DFT results

## (100)-oriented TaFePt2 surface [I4/mmm], 5.7 Å film
HISS results
remark: doubtful: it includes the strain energy of another functional's geometry
surface energy: 2.64 J/m²

## PbSnO3 [C2/m]
DFT-HSE06 results
calculated smallest direct gap: 3.194 eV
median energy of the optical transitions: 7.565 eV
expt.: PbSnO3 (Fd-3m): band gap 2.8 eV (powder, UV-vis diffuse reflectance)

## Heusler Rh2CuSn, Ru replacing Rh, 1 in 16
DFT-HSE06 results
density of states within about 0.4 eV of the Fermi level: 0.322 states/eV per atom

## MgTi2Pt2CuZn2 [P-4m2], neutral Cu on the Ti site, 32-atom cell
DFT-PBEsol results
density of states within about 0.4 eV of the Fermi level: 0.571 states/eV per atom

## ordered CoSi0.25Ge0.75 [Cm]
DFT-r2SCAN results
density of states within about 0.4 eV of the Fermi level: 0.613 states/eV per atom
energy of mixing from CoGe and CoSi in the C2/m structure: 20.81 meV/atom

## (100)-oriented stannite Cu2HgGeS4 surface, 8.2 Å film
r2SCAN+SOC results
remark: doubtful: it includes the strain energy of another functional's geometry
surface energy: 0.73 J/m²

## Li4RuH6 [R-3c], neutral Li vacancy (8-fold site), 44-atom cell
DFT-PBEsol results
calculated widest gap near the Fermi level: 1.900 eV
calculated gap between filled and empty levels: 0.242 eV

## YFeB [P4/nmm]
DFT-PBEsol results
density of states within about 0.2 eV of the Fermi level: 0.983 states/eV per atom
spin polarisation near the Fermi level: -22.51 %
shear modulus (Hill average): 47.16 GPa
Young's modulus (Hill average): 116.3 GPa
elastic constant C11: 141.4 GPa
elastic constant C12: 34.18 GPa

## GeS [R3m], P replacing S, 1 in 16
MACE-MPA-0 (machine-learned potential) results
substitution energy: 0.68 eV

## Ti3TaC [C2/m], B substituting for C, 1 in 6
DFT-r2SCAN results
density of states within about 0.4 eV of the Fermi level: 0.895 states/eV per atom

## Zr2PdAl3 [R-3m], Ti replacing Zr, 1 in 8
DFT-r2SCAN results
density of states within about 0.4 eV of the Fermi level: 0.813 states/eV per atom

## ordered Hf0.2Ti0.8Se1.6Te0.4 [P-3m1], neutral Te self-interstitial, 45-atom cell, from the pure elements
PET-MAD-S 1.6 (machine-learned potential) results
remark: doubtful: it includes the strain energy of another functional's geometry
formation energy: 2.56 eV

## MgV2Ga4 [I4/mmm], neutral Ga vacancy, 28-atom cell, from the pure elements
optB88-vdW results
remark: doubtful: it includes the strain energy of another functional's geometry
formation energy: 0.93 eV

## (110)-oriented ZrTi2Ru3 surface [P4/mmm], 8.8 Å film
GAM results
remark: doubtful: it includes the strain energy of another functional's geometry
surface energy: 2.66 J/m²

## ordered In0.875Ga0.125As0.625Sb0.375 [Pm], neutral In vacancy (site 7 of 7), 32-atom cell, from the pure elements
DFT (LDA) results
remark: doubtful: it includes the strain energy of another functional's geometry
formation energy: 2.78 eV

## Ba2ScBiO6 [R-3]
DFT-r2SCAN results
calculated widest gap near the Fermi level: 2.372 eV
calculated gap between filled and empty levels: 2.372 eV

## tetragonal SrHfO3 [I4/mcm], Pt replacing Hf, 12.5% Pt
DFT-HSE06 results
lattice constant a: 5.721 Å
lattice constant c: 8.242 Å
mean distance from the doped site to its 6 nearest neighbours: 2.019 Å
change in volume per atom: -1.425 %

## TaTiMoPt [I4/mmm]
DFT (LDA) results
remark: doubtful: it includes the strain energy of another functional's geometry
formation energy: -0.50 eV per atom

## Li2NbF6 [P-31m]
SOGGA results
density of states within about 0.2 eV of the Fermi level: 1.473 states/eV per atom

## CsNaSb [I4/mmm], As replacing Sb, 1 in 10
PET-MAD-S 1.6 (machine-learned potential) results
substitution energy: 0.20 eV

## GdHg, (110) film, about 13 Å thick, with Lu for the outermost Gd
DFT-PBEsol results
magnetic moment: 2.23 μB per atom

## Ca5Ga2Al [Fmmm]
HSE12s results
density of states within about 0.4 eV of the Fermi level: 0.594 states/eV per atom

## Y4SiSbTe2 [P2/m], neutral Si-on-Te antisite (site 1 of 2), 32-atom cell
DFT-PBEsol results
density of states within about 0.4 eV of the Fermi level: 0.227 states/eV per atom

## MnAlSi [I4mm], Bi substituting for Si, 1 in 16
AM05 results
remark: doubtful: the moment doesn't fit the electron count, so bands are partly filled on this k-mesh
net spin moment of the cell: 0.840 μB
largest spin moment on one atom: 0.124 μB